Compound & Space group & System & Functional & Remark & Result & experimental value \\
\hline
NbNiAl2 & I-4m2 & (100) surface, 7.5 Å film & DFT (PBE) & doubtful: it includes the strain energy of another functional's geometry & surface formation energy 1.8 J m-2 & - \\
NaAgBi$_2$O$_6$ & R3, No. 146 & - & r2SCAN meta-GGA & doubtful: it includes the strain energy of another functional's geometry & mixing energy relative to AgBiO$_3$ and NaBiO$_3$ in the R-3 structure 1.293 meV atom⁻¹ & - \\
Ga$_2$AlPAs$_2$ (010) surface & Imm2, No. 44 & film thickness 6.0 Å & DFT (PBE) & - & electron affinity χ 4.9 eV & - \\
MnPt2Ni9 & P2/m & Co substituting for Pt, 1 in 4 & DFT (PBEsol) & - & energy of substitution 0.3 eV & - \\
ordered Cd$_{0.4}$Hg$_{0.4}$Zn$_{0.2}$Te (11-20) surface & R3m, No. 160 & film thickness 9.3 Å & PET-OMAD-S (machine-learned potential) & - & surface formation energy 0.2 J m-2 & - \\
Fe$_3$CoB$_2$ (110) surface & Fmm2, No. 42 & film thickness 8.8 Å & r2SCAN meta-GGA & - & calculated band gap 0.0 eV & - \\
ordered Ge$_{0.4}$Si$_{0.6}$ & R-3m, No. 166 & neutral germanium monovacancy (site 2 of 2), 30 atoms/cell & DFT (PBEsol) & - & average nearest-neighbor outward relaxation at the defect site -0.390 Å; largest displacement of a host atom 0.691 Å & - \\
zinc blende boron monophosphide & F-43m, No. 216 & - & PET-OMAD-S (machine-learned potential) & - & modulus of rigidity (Hill average) 133.5 GPa; Young's modulus E in the Hill approximation 313.0 GPa; elastic stiffness coefficient c$_{11}$ 299.8 GPa; elastic stiffness coefficient c$_{12}$ 89.20 GPa; elastic stiffness coefficient c$_{44}$ 156.4 GPa & shear modulus = 157 GPa (polycrystal, derived from nanoindentation modulus and X-ray bulk modulus), Young's modulus = 324 GPa, C11 = 315 GPa (cubic, single crystal, 298 K), C12 = 100 GPa (zincblende, 298 K, Brillouin scattering), C44 = 160 GPa (zincblende, 298 K, Brillouin scattering) \\